Computed values

Within DSH, Ca2Ti2SnSiO10 (C2, no. 5) ((010) in-plane biaxial strain of +0.75%) is found to have a theoretical minimum direct band gap of 5.856 eV. Y3GaInN5 (Imm2, no. 44) was studied in DFT (r2SCAN), where its theoretical minimum direct band gap equals 1.092 eV. Rb2ZnGeSe4 (I-42m, no. 121) ((100) in-plane biaxial strain of -3%) was studied in DD-RSH-CAM, where its theoretical minimum direct band gap equals 3.711 eV. Ag2ZnSnS4 (Pc) (+0.75% biaxial strain in the (001) plane) was studied in hybrid DFT (HSE06), where its theoretical minimum direct band gap equals 1.819 eV, its energy difference ΔE with respect to the unstrained lattice equals 0.688 meV per atom and its ⟨σ∥⟩ (tension positive) equals 0.632 GPa. Within DFT (r2SCAN), InAl2NP2 (P3m1, no. 156) (pressure: 8 GPa) is found to have a theoretical minimum direct band gap of 0.596 eV. SrAl2O4 (Ama2) was studied in hybrid DFT (HSE06), where its theoretical minimum direct band gap equals 5.573 eV. As measured, SrAl2O4 (P21) has a band gap of 6.5 eV. Within HISS, Mg2HfTiO6 (R3, no. 146) (uniaxial strain ε = -0.75% along [0001]) is found to have a theoretical minimum direct band gap of 6.356 eV. Within DFT (LDA), wurtzite BeSe (P63mc) is found to have a theoretical minimum direct band gap of 4.058 eV. In the lab, BeSe (zincblende, F-43m) shows a smallest direct gap of 5.5 eV (direct gap at zone centre). Within RS-DDH, krypton (Pm-3n, no. 223) is found to have a theoretical minimum direct band gap of 11.74 eV. In the lab, Kr (solid, Fm-3m) shows a band gap of 11.61 eV. BeZn3S4 (P-43m) was studied in HSEsol, where its theoretical minimum direct band gap equals 3.884 eV. MgHg2ZnTe4 (P3m1, no. 156) ([11-20], [0001] shear strain component = +2.25%) was studied in RS-DDH, where its theoretical minimum direct band gap equals 0.748 eV. Within hybrid DFT (HSE06), CsK2TlCl4 (P2/m, no. 10) is found to have a theoretical minimum direct band gap of 5.174 eV, a directional harmonic mean hole mass ⟨1/mh*⟩⁻¹ of 1.891 m_e, a Hill-averaged shear modulus GH of 7.95 GPa, a Young's modulus (Voigt–Reuss–Hill average) of 20.48 GPa, a Poisson's ratio (Voigt–Reuss–Hill average) of 0.288 and a longitudinal wave velocity of the polycrystalline aggregate of 2.858 km s⁻¹. Within HISS+SOC, Cd2TiSe2S2 (Fmm2, no. 42) (with the lattice vectors of Cd2SnSe2S2) is found to have a theoretical minimum direct band gap of 2.926 eV. Te2SeSO8 (Cm, no. 8) ((010) in-plane biaxial strain of +3%) was studied in hybrid DFT (HSE06), where its theoretical minimum direct band gap equals 4.463 eV. boron nitride (P-6m2, no. 187) (uniaxial strain ε = -3% along [1-100]) was studied in hybrid DFT (HSE06), where its theoretical minimum direct band gap equals 5.895 eV. Experiment gives BN (hexagonal (h-BN), P63/mmc) a smallest direct gap of 6.4 eV (film, 300 K, photocurrent spectroscopy). Within hybrid DFT (HSE06), Mg2Zn2SSe3 (P3m1, no. 156) (uniaxial strain ε = +1% along [11-20]) is found to have a theoretical minimum direct band gap of 2.655 eV.